First-principles data

Formula  Space group  Case  Theory  Remark  Work function Φ [eV]  experiment
ZrAgZnC2  I-4m2, #119  (100) face, 4.1 Å slab  r2SCAN+D3(BJ)-ATM  -  3.39  -
VSe2 (vanadium diselenide)  P-3m1, #164  sheet, number of layers: 1  vdW-DF-cx  not the ground state  5.06  VSe2 (P-3m1): work function 5 eV (film, 1 layer, 300 K, synchrotron photoemission)
Ru2Ir  P-3m1, #164  (0001) face, 6.6 Å slab  GGA-PBEsol  -  5.23  -
Ti4CoAlN2  P-6m2, #187  (11-20) face, 5.9 Å slab  GGA-PBEsol  -  3.31  -